DFT results

- hexagonal WMoN₂I₂ (P6̄m2), at 5 gigapascals: r2SCAN+rVV10 volume per atom 15.6 A^3/atom
- trigonal Mg₄SSeTe₂ (P3m1): PET-OMat-S (machine-learned potential) modulus of rigidity (Hill average) 13.62 GPa, polycrystalline Young's modulus (Hill) 36.65 GPa, single-crystal elastic constant C11 59.04 GPa, single-crystal elastic constant C12 32.17 GPa, single-crystal elastic constant C13 27.81 GPa, single-crystal elastic constant C33 61.95 GPa
- vacancy-ordered double perovskite rubidium hexachlorotitanate(IV): PBE heat of formation -1.87 eV atom⁻¹; vs experiment: formation enthalpy -1778 kJ/mol (powder, 298.15 K, National Bureau of Standards evaluation of solution calorimetry and decomposition pressures)
- tetragonal Mg₄SeTe₃ (P4̄m2): PBEsol m_e* 0.19 m_0
- tetragonal HfZrSi₂O₈ (I4̄m2), (001)-plane biaxial strain: +3%: LDA volume per atom 11.0 A^3/atom
- rhombohedral SnPbSi₆ (R3m), lattice fixed to that of SnGeSi₆: MACE-MPA-0 (machine-learned potential) single-crystal elastic constant C44 21.20 GPa, polycrystalline Poisson's ratio ν (Hill average) 0.325, polycrystalline longitudinal elastic wave velocity v_l 4.534 km/s, transverse wave speed c_T in a polycrystalline solid 2.311 km/s, Debye temperature derived from elastic moduli 273.4 K
- cubic strontium metaplumbate (SrPbO₃) (Pm3̄m): r2SCAN minimum optical phonon frequency ω_min at the Γ point (imaginary modes negative) -90.03 1/cm
- Mg14SnSb (Amm2): PET-OMat-S (machine-learned potential) volume per atom 23.1 A^3/atom
- cubic GeHf₅N₈ (F4̄3m): PBEsol volume per atom 12.6 A^3/atom
- In2AuSb3 (P-3m1): MACE-MPA-0 (machine-learned potential) minimum optical phonon frequency ω_min at the Γ point (imaginary modes negative) 32.15 1/cm
- orthorhombic BaCd₂Se₃ (Cmmm), at 2 gigapascals: PBEsol volume per atom 28.6 A^3/atom
- hexagonal bismuth telluride chloride (BiTeCl) (P6₃mc), (0001)-plane biaxial strain: +4.5%: PBE+D3(BJ) minimum optical phonon frequency ω_min at the Γ point (imaginary modes negative) 22.08 1/cm
- orthorhombic TaNbO₄ (Cmmm): PBE near-Fermi-level density of states (DOS, window half-width ≈ 0.2 eV) 0.470 states/eV per atom
- HfSnS₂Se₂, 2D slab: r2SCAN EA 6.17 eV
- orthorhombic AuSn₂Sb₂ (C222): r2SCAN longest Sb bond length in the first coordination shell 3.105 Å
- HfNbTi2O8 (P422), -0.8% biaxial strain in the (100) plane: PBEsol (remark: doubtful: the cells may differ in a second way, such as a distortion that only some of them made, so their differences needn't come from the stated change) near-Fermi-level density of states (DOS, window half-width ≈ 0.4 eV) 0.298 states/eV per atom, electron spin polarization in an energy window around E_F 66.65 %, E_strained − E_unstrained 0.920 meV atom⁻¹, average of the two in-plane principal stresses (tension taken as positive) -3.113 GPa
- ZrTi3Si8 (Amm2), +1.5% uniaxial strain along [100]: rev-vdW-DF2 theoretical band-gap energy 0.00 eV
- 4H-carborundum, +1.5% equibiaxial strain in (0001), other strain components zero: HSE06@PBE theoretical band-gap energy 3.16 eV; vs experiment: unstrained SiC (4H, P63mc): band gap 3.3 eV (indirect)
- monoclinic Ga₃AlN₄ (Pm), -3% equibiaxial strain in (001), other strain components zero: PBE0@PBE theoretical band-gap energy 4.59 eV; vs experiment: Al0.25Ga0.75N (alloy, amorphous): optical gap 4.1 eV (film, from transmission cutoff near 300 nm, UV-visible transmission)
- CdMg (P-6m2), on the lattice of CdZn: PBE Debye temperature derived from elastic moduli 271.5 K
- trigonal barium diiodide (BaI₂) (P3̄m1): PBE+D3(BJ) minimum optical phonon frequency ω_min at the Γ point (imaginary modes negative) 69.43 1/cm, average electronic part of the relative permittivity 3.504, orientationally averaged refractive index in the long-wavelength limit 1.872, double refraction (n_e − n_o) -0.085
- MgNi2Al2O7 (C2/c): r2SCAN net magnetic moment μ 0.00 μB/atom
- hexagonal tantalum diboride (TaB₂) (P6₃/mmc), lattice fixed to that of WB₂: r2SCAN average nearest-neighbor distance 1.924 Å, mean bond length between the Ta site and its 10 nearest neighbours 2.345 Å
- tetragonal Ge₂Si (I4̄m2), +2% equibiaxial strain in (001), other strain components zero: r2SCAN minimum optical phonon frequency ω_min at the Γ point (imaginary modes negative) 94.11 1/cm